Eliashberg theory (on r²SCAN's linear response, with PBEsol's spin-orbit correction) predicts that CuPtTe4 (space group P2/m) has a coherence length without defects in r2SCAN, with any correction for spin-orbit coupling of 142 nm, a product of λ and the phonons' mean square energy of 75.4 meV² and a logarithmic mean energy of the phonons that couple in r2SCAN, with any correction for spin-orbit coupling of 7.7 meV. G0W0 from r²SCAN, before the exciton predicts that Lu2(CN2)3 (lutetium carbodiimide) (space group R32) has a calculated band gap by G0W0, before the exciton of 5.87 eV. Boltzmann equation in r²SCAN predicts that ZrVO4 (space group P2/c) has a share of the lattice thermal conductivity that is tunnelling between modes at 300 K by the Boltzmann equation in r2SCAN of 5.76 % and a mean width of the phonons, as a share of their frequency, at 300 K by the Boltzmann equation in r2SCAN of 1.79 %. DFT (PBEsol) gives HfTaPd6 (space group P4/mmm) a bulk modulus of 218 GPa. r²SCANh predicts that Ta3O7F (space group Cmmm) (remark: without LO-TO splitting) has a highest zone-center phonon frequency of 1007 cm⁻¹. As measured, SrVO3 (Pm-3m) has a shear modulus of 90 GPa and a Young's modulus of 224 GPa. r2SCAN meta-GGA gives perovskite SrVO3 a shear modulus of 114 GPa and a Young's modulus of 288 GPa. r2SCAN meta-GGA gives a (11-20)-oriented surface of Cs2I3O8(IO3) (space group P63) a surface energy of 0.23 J/m². HSE06 with spin-orbit coupling where it matters, at 300 K gives AgOF (space group P-1) (remark: without spin-orbit coupling) a density-of-states mass of the holes in HSE06 of 3.13 mₑ. r2SCAN meta-GGA predicts that RbLuO2 (space group R-3m) has a shear modulus of 58 GPa and a Young's modulus of 144 GPa. HSE06 hybrid DFT predicts that ZnAlPS (space group Pmm2) has a calculated least direct gap of 2.32 eV. r²SCAN+rVV10 predicts that WRu2 (space group I41/amd) has a bulk modulus of 336 GPa. r2SCAN meta-GGA gives a (010)-oriented surface of SrZn3O4 (space group Cm) a surface energy of 0.93 J/m². r2SCAN meta-GGA gives V5B6 (space group Cmmm) a phonon-limited resistivity at 300 K along the best direction of 10.92 μΩ cm. HSE06 hybrid DFT gives K2HgSnSe4 (space group I-42m) a net magnetic moment of 0.00 μB per atom. r2SCAN meta-GGA gives zinc blende Ge0.5Si0.5 an electronic permittivity of 12.95, a lowest optical vibration at Γ of 416 cm⁻¹, a highest vibration at Γ, with the longitudinal shift of 416 cm⁻¹ and a largest principal static permittivity of 13.0. r²SCAN+rVV10 predicts that Cd2PCl2 (space group P21/c) has a net magnetic moment of 0.00 μB per atom.